DFT results

Calculations on Rb2NaFeH6 (P-3m1) with PBEsol+SOC yield a density of states within about 0.2 eV of the Fermi level of 0.677 states/eV per atom, a largest spin moment on one atom of 1.099 μB and a largest orbital moment on one atom, in size of 0.235 μB.
With rVV10, we obtain for Nb2Mo3Se10 (Cm) (at 1 GPa) (remark: doubtful: the average over energy may be far from the value at the Fermi level itself, and can even change the other way) a density of states within about 0.4 eV of the Fermi level of 0.343 states/eV per atom.
With r2SCAN, we obtain for the Ta-Pt compound Ta₈Pt (I4/mmm, tetragonal) a volume of 17.7 Å³ per atom.
Calculations on CsInSe₃ (cesium indium selenide) (Cc, monoclinic) with r2SCAN yield a theoretical band gap of 1.93 eV.
Calculations on the Ti-Cr-Pt compound Ti₄CrPt₃ (P4/mmm, tetragonal) (in the unit cell of Ti₄CrNi₃) with PBEsol yield a density of states within about 0.2 eV of the Fermi level of 0.987 states/eV per atom.
With PBEsol, we obtain for RbCrTeO6 (P312) (at 5 GPa) a change in volume of -9.666 %.
With PBEsol, we obtain for Cd₄HgSe₂Te₃ (R3m, rhombohedral) (+2.4% uniaxial strain parallel to [112̄0]) an energy relative to the unstrained cell of 2.124 meV/atom and a uniaxial stress, positive in tension of 0.947 GPa.
Calculations on Ba₂AgSbO₆ (I4/m, tetragonal) with HSE06 yield a lattice constant a of 5.584 Å, a lattice constant c of 9.305 Å, a density of 6.870 g/cm³, a mean distance to the nearest neighbour of 2.141 Å, a shortest distance from Ag to its first shell of neighbours of 2.003 Å and a longest distance from Ag to its first shell of neighbours of 2.003 Å.
With HISS, we obtain for Heusler MnCo₂Ge (biaxially strained by +1% in the (111) plane) (remark: doubtful) an energy relative to the unstrained cell of 1.655 meV/atom and a mean in-plane stress, positive in tension of 2.297 GPa.
In experiments on Cu3SbSe4 (I-42m), the volume is 22.59 Å³/atom (diffraction). With r2SCAN, we obtain for Cu3SbSe4 (Pmm2) a volume of 22.9 Å³ per atom.
Calculations on AgLaO₂ (silver lanthanum oxide) (R3̄m, rhombohedral) with MN12-SX yield a theoretical band gap of 3.97 eV.
With MEAM (force field), we obtain for the Cr-Ni compound CrNi₃ (Pmmm, orthorhombic) a shear modulus (Hill average) of 76.78 GPa, a Young's modulus (Hill average) of 202.4 GPa, a Poisson's ratio (Hill average) of 0.318, a longitudinal speed of sound in a polycrystal of 5.818 km/s, a transverse speed of sound in a polycrystal of 3.006 km/s and an elastic Debye temperature of 448.6 K.
Calculations on Ni2CuAl5 (Imm2) with HSE06 yield a density of states within about 0.2 eV of the Fermi level of 0.307 states/eV per atom.
When MgO (Fm-3m) is measured, the refractive index is 1.7 (infrared material). When MgO (phase not stated) is measured, the electronic permittivity is 2.95 (square of refractive index, labelled sodium D line). Calculations on wurtzite MgO with LDA yield a mean electronic relative permittivity of 3.041, a long-wavelength refractive index (mean over directions) of 1.744 and a birefringence (extraordinary less ordinary index) of 0.031.
Calculations on Cd5HgS3Te3 (Cm) (+1.6% biaxial strain in the (001) plane, other dimensions held) with HSE06 (remark: doubtful: two programs disagree under PBEsol) yield an energy relative to the unstrained cell of 4.778 meV/atom.
With PBE0, we obtain for BeZnHg₃Te₅ (beryllium zinc mercury telluride) (Pm, monoclinic) (biaxially strained by -2% in the (001) plane) a theoretical band gap of 1.37 eV.
Calculations on NiAs-type MgTe (P63/mmc) (+0.5% uniaxial strain along [1-100]) with HLE17 yield a mean electron mass of 0.31 electron masses.
Calculations on AuPd4 (R-3m) with PET-OMat-S (machine-learned potential) (remark: without LO-TO splitting) yield a top optical phonon of 202 cm⁻¹.
Experiment gives GaAs0.2Sb0.8 (alloy, F-43m) a band gap of 0.68 eV (polycrystal, 300 K, optical). With evGW0@r2SCAN, we obtain for Ga₅AsSb₄ (I4̄, tetragonal) a theoretical smallest direct gap of 1.021 eV.
With rev-vdW-DF2, we obtain for Hf₂ZrTiSe₈ (hafnium zirconium titanium selenide) (P2, monoclinic) ((100) in-plane biaxial strain of +1.6%, no out-of-plane cell relaxation) an energy relative to the unstrained cell of 4.598 meV/atom and a mean in-plane stress, positive in tension of 2.021 GPa.
Calculations on Ag₂ZnIn₂S₅ (silver zinc indium sulfide) (Cm, monoclinic) with HSE06 yield a theoretical band gap of 1.28 eV.
With PET-OMat-S (machine-learned potential), we obtain for TiCr₂RuC₂ (titanium chromium ruthenium carbide) (P6₃/mmc, hexagonal) (remark: without LO-TO splitting) a top optical phonon of 692 cm⁻¹.
With PBEsol, we obtain for TaTiCo2 (P4/mmm) (-4.5% uniaxial strain along [001]) a density of states within about 0.2 eV of the Fermi level of 1.226 states/eV per atom, a mean Fermi velocity of 3.314 10⁵ m/s, an energy relative to the unstrained cell of 6.827 meV/atom and a uniaxial stress, positive in tension of -5.533 GPa.
Calculations on PbVS₃ (lead vanadium sulfide) (Cmc2₁, orthorhombic) (in the unit cell of BaVS₃) with HSE06 yield a net moment of 0.20 μB per atom.